First-principles data

Calculations on a neutral S<sub>i</sub> center in ZrHfS<sub>3</sub>Se (space group P3m1) (24-site supercell) with HSE06 yield a computed maximum bandgap in the neighbourhood of the Fermi energy of 1.162 eV and a computed electronic gap between occupied and empty levels of 1.162 eV.
Calculations on a neutral V<sub>Pb</sub> center in NbScPb<sub>2</sub>O<sub>6</sub> (space group Amm2) (30-site supercell) with r2SCAN+rVV10 yield a computed maximum bandgap in the neighbourhood of the Fermi energy of 1.888 eV and a computed electronic gap between occupied and empty levels of 0.920 eV. Experimentally, undoped NbScPb2O6 (alloy, Pm-3m) has a band gap of 3.2 eV (optical absorption edge).
With HSE06@PBE, we obtain for ZnMg<sub>5</sub>O<sub>6</sub> (space group P-6m2) a computed maximum bandgap in the neighbourhood of the Fermi energy of 4.475 eV and a computed electronic gap between occupied and empty levels of 4.475 eV.
Calculations on a P<sub>C</sub> center in cubic diamond (C) (1 out of 54) with RPBE yield a computed maximum bandgap in the neighbourhood of the Fermi energy of 3.693 eV and a computed electronic gap between occupied and empty levels of 0.000 eV. As measured, undoped C (diamond, Fd-3m) has a band gap of 5.5 eV (bulk).
With WC, we obtain for an In<sub>Ga</sub> center in AlGaO<sub>3</sub> (space group R3c) (1 out of 8) a computed maximum bandgap in the neighbourhood of the Fermi energy of 3.272 eV and a computed electronic gap between occupied and empty levels of 3.272 eV. When AlGaO3 (alloy, R-3c) is measured, the band gap is 6.45 eV (film, XPS energy-loss onset).
With HSE06@PBE, we obtain for Sn<sub>2</sub>S<sub>3</sub>Se (space group P3m1) a computed maximum bandgap in the neighbourhood of the Fermi energy of 1.259 eV and a computed electronic gap between occupied and empty levels of 1.259 eV.
With PBE, we obtain for an In<sub>Al</sub> center (site 1 of 5) in Al<sub>5</sub>PAs<sub>4</sub> (space group R3m) (1 out of 15) a computed maximum bandgap in the neighbourhood of the Fermi energy of 1.349 eV and a computed electronic gap between occupied and empty levels of 1.349 eV.
With LDA, we obtain for a Hg<sub>Al</sub> center in AlCuTe<sub>2</sub> (space group I-42d) (1 out of 8) a computed maximum bandgap in the neighbourhood of the Fermi energy of 0.741 eV and a computed electronic gap between occupied and empty levels of 0.000 eV. In the lab, undoped AlCuTe2 (I-42d) shows a band gap of 2.06 eV (approximate).
With PW91, we obtain for a Ti<sub>Al</sub> center (site 1 of 2) in Al<sub>2</sub>GaInSe<sub>6</sub> (space group P1) (x_Ti = 16.7%) a computed maximum bandgap in the neighbourhood of the Fermi energy of 0.971 eV and a computed electronic gap between occupied and empty levels of 0.099 eV.
Calculations on a neutral V<sub>O</sub> center (site 3 of 6) in SiCO<sub>4</sub> (space group P2) (36-site supercell) with r2SCAN0 yield a computed maximum bandgap in the neighbourhood of the Fermi energy of 6.141 eV and a computed electronic gap between occupied and empty levels of 6.141 eV.
With PBE, we obtain for Sn substituting for Bi in Zr2Rh2BiSb (space group R3m) (1 in 4) a computed maximum bandgap in the neighbourhood of the Fermi energy of 1.042 eV and a computed electronic gap between occupied and empty levels of 0.000 eV.
With LDA+U, we obtain for VO<sub>2</sub> (space group Pnma) (remark: doubtful) a computed maximum bandgap in the neighbourhood of the Fermi energy of 0.837 eV. Experiment gives VO2 (phase not stated) a band gap of 0.67 eV (semiconducting state, below transition).